* ScSH(112̄0) surface (P6̄m2), 3.5 Å thick: LDA (remark: doubtful: the gap is so narrow that the bands may be crossed or inverted) calculated band gap 0.14 eV
* Ni₈P(100) surface (I4/mmm), 10.9 Å thick: HSE12s calculated band gap 0.00 eV
* SrAl₂Te₄, (100) slab, about 12 Å thick, orientation given in the ordered crystal's axes, with sulfur in place of the outermost tellurium: HSEsol calculated band gap 2.76 eV
* Sc₃PdO, (100) slab, about 9 Å thick, orientation given in the ordered crystal's axes, with lutetium in place of the outermost scandium: HSE06 calculated band gap 0.00 eV
* HfNiGe2 (P4/nmm), (100) surface, 7.6 Å film: HSE06 calculated band gap 0.00 eV
* Sr₃Au₂Sn₄ (C2/m): SOGGA calculated band gap 0.00 eV
* YAlO₃ (Pmc2₁): HSE06 calculated band gap 6.08 eV
* Fe₂Ge, (101̄0) slab, ca. 11 Å thick, outermost iron exchanged for cobalt: HSE12s calculated band gap 0.00 eV
* MgBi2O6 (P42/mnm), (001) surface, 14.7 Å film: HSE06 calculated band gap 1.67 eV; vs expt.: MgBi2O6 (P42/mnm): optical gap 1.8 eV (at an unstated temperature, on a degenerate n-type polycrystal)
* Fe13Ge3 (Pm-3m): PBEsol calculated band gap 0.00 eV
* Mg₂Cd₂TeSe₃ (C2): DSH calculated band gap 2.88 eV
* CoNi₂Cu(110) surface (P4/mmm), 5.2 Å thick: LDA calculated band gap 0.00 eV
* HfNi2Cu (I4/mmm), (100) surface, 7.5 Å film: HSE06 calculated band gap 0.00 eV
* AgPbSeF (P4/nmm): r²SCAN+SOC calculated band gap 1.33 eV
* Au₂SnBi(100) surface (Pmmn), 8.8 Å thick: HISS+SOC calculated band gap 0.00 eV
* zincblende BePo(110) surface (F4̄3m), 10.3 Å thick: HISS+SOC calculated band gap 1.47 eV
* MgAgSn(110) surface (F4̄3m), 4.6 Å thick: r²SCAN+SOC calculated band gap 0.00 eV
* Pt₃Ga(101) surface (I4/mcm), 9.0 Å thick: r²SCAN calculated band gap 0.00 eV
* LiNd₂O₃H (Immm): r²SCAN calculated band gap 1.56 eV
* TiRuFeGe(110) surface (F4̄3m), 8.3 Å thick: r²SCAN+rVV10 calculated band gap 0.00 eV
* YRhGa (Pnma): r²SCAN calculated band gap 0.00 eV
* Mg₃Ru₂PtSn₃ (P6̄2m): HSE06 calculated band gap 0.00 eV
* CoNiAs(101̄0) surface (P6̄2m), 10.4 Å thick: r²SCAN calculated band gap 0.00 eV
* Ni4S (P-421c), (001) surface, 10.0 Å film: r²SCAN calculated band gap 0.00 eV
* NiCo3Al4 (Cmmm): PBEsol+DMFT calculated band gap 0.00 eV
* LaRhP (I41md), (110) surface, 4.3 Å film: HSE06 calculated band gap 0.00 eV; vs expt.: bulk LaRhP (I41md): band gap 0 eV (a metal, no gap)
* TaCu(101) surface (P4/nmm), 10.4 Å thick: HSE03 calculated band gap 0.00 eV
* Mn₂Fe₅Co(112̄0) surface (P3m1), 4.9 Å thick: HISS calculated band gap 0.00 eV
* HfNb₂TiO₈ (Cmm2): PBEsol+DMFT calculated band gap 0.00 eV
* NbPtSi (Pnma): LDA calculated band gap 0.00 eV
* In2Al5GaTeSe3S4 (Cm): r²SCAN+D4 calculated band gap 0.39 eV
* SrAg₂InGa(010) surface (Imm2), 6.7 Å thick: HSE06 calculated band gap 0.00 eV